Benchmark for C16H15N3O6 (P1)

Volume
- lab: 9.05 Å³/atom (193 K, diffraction)
- calculated, r²SCAN+rVV10: 8.6 Å³/atom